Compound, Symmetry, Case, Method, Result, experiment
AgHS, Ama2, "(110) surface, 6.5 Å thick layer", PET-MAD-S 1.6 (machine-learned potential), surface energy γ 0.16 J/m^2, -
Cd2MgTe3, Cm, "neutral Te vacancy defect (site 5 of 6), 36 atoms per supercell", r2SCAN meta-GGA, mean radial displacement of the defect's first coordination shell (positive outward) -0.366 Å; maximum atomic displacement in the host lattice 1.244 Å, -
1T-PdSe2, -, "(11-20) surface, 3.8 Å thick layer", r2SCAN+rVV10, work function 4.57 eV, "PdSe2 (puckered pentagonal layered, Pbca): work function 4.88 eV (film, 20 layers, Kelvin probe force microscopy)"
Zn4Ca5Ge, -, "film with its surfaces parallel to the (110) planes, thickness: approx. 10 Å, indexing: ordered cell, substitution: Sr for outermost Ca", mBEEF, mean density of states in a window of roughly ±0.2 eV centred on EF 0.765 states/eV per atom, -